{"compound": "Cu₂GaAlS₄", "space_group": "I-4, No. 82", "system": "(001)-plane biaxial strain: +0.75%", "method": "DFT (PBE)", "directional harmonic mean hole mass ⟨1/mh*⟩⁻¹ [mₑ]": 0.528, "strain energy [meV/atom]": 0.550, "mean in-plane stress σ∥ (positive = tensile) [GPa]": 0.676}
{"compound": "Bi₂Te₃", "space_group": "R-3m, No. 166", "system": "(0001)-plane biaxial strain: -1.6%", "method": "GFN1-xTB (tight binding)", "lowest Γ-point phonon frequency excluding acoustic modes (imaginary reported as negative) [1/cm]": 45.22}
{"compound": "TiNb₃Ru₄", "space_group": "Cmmm, No. 65", "method": "BLYP", "DOS within ~0.2 eV of EF [states/eV per atom]": 1.036}
{"compound": "FeSiAs", "space_group": "F-43m, No. 216", "method": "DFT (PBEsol)", "DOS within ~0.2 eV of EF [states/eV per atom]": 0.718, "mean magnitude of the group velocity on the Fermi surface [10⁵ m/s]": 3.724}
{"compound": "1T-HfS2", "space_group": "P-3m1", "method": "PBE+D3(BJ)", "polycrystalline shear modulus in the Voigt-Reuss-Hill approximation [GPa]": 28.34, "VRH-averaged elastic modulus E [GPa]": 68.50, "stiffness matrix element C11 [GPa]": 144.1, "stiffness matrix element C12 [GPa]": 26.01, "stiffness matrix element C13 [GPa]": 8.02}
{"compound": "ScPb₂TaO₆", "space_group": "Pmm2, No. 25", "system": "(001)-plane biaxial strain: +1%", "method": "CHGNet 0.3.0 (machine-learned potential)", "strain energy [meV/atom]": 1.936, "mean in-plane stress σ∥ (positive = tensile) [GPa]": 2.131}
{"compound": "CsKH₆PbO₆", "space_group": "R3, No. 146", "method": "SevenNet-0 (machine-learned potential)", "volume per atom [A^3/atom]": 12.6}
{"compound": "Fe₂GeS₂Se", "space_group": "Pc, No. 7", "system": "ε_[001] = -1.6%, uniaxial", "method": "AM05", "conduction-band effective mass [mₑ]": 1.16}
{"compound": "Hg5Se2Te3", "space_group": "R3m", "system": "+1% biaxial strain in the (001) plane", "method": "Stillinger-Weber (force field)", "strain energy [meV/atom]": 1.434, "mean in-plane stress σ∥ (positive = tensile) [GPa]": 0.729}
{"compound": "3R-CaSi₂", "method": "r2SCAN meta-GGA", "volume per atom [A^3/atom]": 22.5, "expt.": "CaSi2 (P-3m1): volume = 22.25 Å³/atom (diffraction)"}
{"compound": "TaVO₅", "space_group": "Cm, No. 8", "method": "DFT (PBE)", "mean V-site bond distance (CN = 6) [angstrom]": 1.960}
{"compound": "beta-Mg₂Si", "method": "PET-OMat-S (machine-learned potential)", "lowest Γ-point phonon frequency excluding acoustic modes (imaginary reported as negative) [1/cm]": 256.9}
{"compound": "HfZrSi₂O₈", "space_group": "I-4m2, No. 119", "method": "MACE-MPA-0 (machine-learned potential)", "volume per atom [A^3/atom]": 11.2}
{"compound": "InGaSeTe", "space_group": "P-6m2, No. 187", "method": "AM05", "remark": "doubtful: it includes the strain energy of another functional's geometry", "E_form [eV/atom]": -0.39}
{"compound": "In₂GaAsSb₂", "space_group": "Imm2, No. 44", "system": "(010)-plane biaxial strain: +2.4%", "method": "r2SCAN meta-GGA", "longest In–X distance (X = first-shell neighbor) [angstrom]": 2.851, "εzz (z normal to the (010) plane) [%]": -1.363}
{"compound": "Sc₂Ti₂Se₇", "space_group": "C2/m, No. 12", "method": "revTPSS", "remark": "doubtful: it includes the strain energy of another functional's geometry", "E_form [eV/atom]": -1.22}
{"compound": "In8TeSSe6", "space_group": "R3m", "system": "-3% biaxial strain in the (0001) plane", "method": "PBEsol+D3(BJ)", "calculated minimum direct band gap [eV]": 0.833}
{"compound": "Fe₂CoAu", "space_group": "P4/mmm, No. 123", "system": "(110)-plane biaxial strain: -4.5%", "method": "DFT (PBEsol)", "magnetic moment per atom [Bohr magnetons per atom]": 1.76}
{"compound": "ordered WS₀.₅Se₁.₅", "space_group": "P-6m2, No. 187", "system": "-3% strain along the [11-20] axis, no transverse cell relaxation", "method": "HSE06@PBE", "calculated band-gap energy [eV]": 0.95}
{"compound": "NiSc", "space_group": "Pm-3m, No. 221", "system": "(001)-plane biaxial strain: -3%", "method": "DFT-LDA", "volume per atom [A^3/atom]": 14.2, "expt.": "unstrained NiSc (Pm-3m): volume = 15.94 Å³/atom (diffraction)"}
{"compound": "MgZn3SSe3", "space_group": "Pm", "system": "+2% biaxial strain in the (001) plane", "method": "DFT-LDA", "directional harmonic mean hole mass ⟨1/mh*⟩⁻¹ [mₑ]": 0.294, "strain energy [meV/atom]": 3.746, "mean in-plane stress σ∥ (positive = tensile) [GPa]": 1.393}
{"compound": "CuZn2InSe4", "space_group": "I-42m", "method": "DFT (PBE)", "unit-cell edge length a [angstrom]": 5.802, "cell length c [angstrom]": 11.63, "crystallographic density Dx [g/cm³]": 5.301, "average nearest-neighbor distance [angstrom]": 2.476, "minimum first-shell coordination distance d_min of Se [angstrom]": 2.436, "longest Se–X distance (X = first-shell neighbor) [angstrom]": 2.637}
{"compound": "La2FeAlO6", "space_group": "Pmmm", "method": "rev-vdW-DF2", "remark": "doubtful", "maximum atom-resolved spin moment [Bohr magnetons]": 1.831}
{"compound": "ordered CdTe₀.₅S₀.₅", "space_group": "P4/mmm, No. 123", "method": "DFT (PBE)", "K0 [GPa]": 57}